Computed values

Compound, Symmetry, Case, Functional, Result, measured
ilmenite-type MnSnO3, R-3, -, r²SCAN, a-axis lattice constant 5.362 Å; length of lattice vector c 14.49 Å, "a = 5.359, c = 14.505 Å (diffraction)"
Mo3TlTe3, P63/m, "In_Tl, substitution level 1/4", GGA-PBEsol, a-axis lattice constant 9.378 Å; length of lattice vector c 4.558 Å; mean distance between the dopant and its 9 nearest neighbours 3.508 Å; change in cell volume per atom -0.533 %, -
CdH2O2, P-3m1, "Sb_Cd, substitution level 1/9", r2SCAN+rVV10, a-axis lattice constant 3.564 Å; length of lattice vector c 4.528 Å; mean distance between the dopant and its 6 nearest neighbours 2.293 Å; change in cell volume per atom 2.540 %, -
BeZn3S3Se, R3m, -, GGA-PBEsol, a-axis lattice constant 3.749 Å; length of lattice vector c 36.91 Å, -
SiGe, P3m1, -, GGA-PBE, a-axis lattice constant 3.971 Å; length of lattice vector c 9.707 Å; crystallographic density D_x 3.785 g cm⁻³; average nearest-neighbour interatomic distance 2.407 Å; shortest distance between non-H atoms 2.362 Å, -
ZrNbO4, P-4m2, -, GGA-PBE, a-axis lattice constant 3.594 Å; length of lattice vector c 5.174 Å, -
KBi2, I41/amd, "Sr_K, doped at 1 in 8, biaxially strained by +3.6% in the (001) plane", GGA-PBEsol, a-axis lattice constant 6.922 Å; length of lattice vector c 9.001 Å; mean distance between the dopant and its 16 nearest neighbours 3.977 Å; change in cell volume per atom -0.957 %, -
CdHgZn2S4, P3m1, "As_S (next to 1 Hg and 3 Zn), 25% As doping, +2.4% biaxial strain in the (0001) plane", GGA-PBEsol, a-axis lattice constant 4.039 Å; length of lattice vector c 13.25 Å; mean distance between the dopant and its 4 nearest neighbours 2.508 Å; change in cell volume per atom 2.956 %, -
Hg3ZnTe4, P-43m, "Al_Hg, 8.33% Al-doped", GGA-PBEsol, a-axis lattice constant 6.401 Å; mean distance between the dopant and its 4 nearest neighbours 2.667 Å; change in cell volume per atom -0.156 %, -
Ga4PAs3, R3m, "Bi_As (site 1 of 3), substitution level 1/12", GGA-PBEsol, a-axis lattice constant 3.994 Å; length of lattice vector c 39.08 Å; mean distance between the dopant and its 4 nearest neighbours 2.609 Å; change in cell volume per atom 2.227 %, -
Ag2ZnSiSe4, I-4, -, GGA-PBE, a-axis lattice constant 6.005 Å; length of lattice vector c 11.04 Å; crystallographic density D_x 5.216 g cm⁻³; average nearest-neighbour interatomic distance 2.430 Å; shortest interatomic distance 2.320 Å, -
SnPt2S2Se4, -, atomically thin sheet, r²SCAN, a-axis lattice constant 6.372 Å; length of lattice vector b 11.05 Å; average nearest-neighbour interatomic distance 2.469 Å; thickness excluding van der Waals radii 2.880 Å; average bond length from Se to its 3 closest atoms 2.574 Å, -
kesterite-type Cu2ZnSnSe4, -, "vanadium substitutional on Sn, substitution level 1/4", GGA-PBEsol, a-axis lattice constant 5.632 Å; length of lattice vector c 11.24 Å; mean distance between the dopant and its 4 nearest neighbours 2.377 Å; change in cell volume per atom -1.989 %, -
wurtzite AlP, P63mc, "Si substituting for P, 1 in 18", r²SCAN, a-axis lattice constant 3.863 Å; length of lattice vector c 6.391 Å; mean distance between the dopant and its 4 nearest neighbours 2.430 Å; change in cell volume per atom 0.772 %, -
Co2ZrSi2, I4/mmm, "Hf_Zr, substitution level 1/5", GGA-PBEsol, a-axis lattice constant 3.702 Å; length of lattice vector c 9.570 Å; mean distance between the dopant and its 16 nearest neighbours 2.943 Å; change in cell volume per atom -0.299 %, -
ScGa2AlO6, R3, -, GGA-PBEsol, a-axis lattice constant 5.042 Å; length of lattice vector c 13.41 Å, -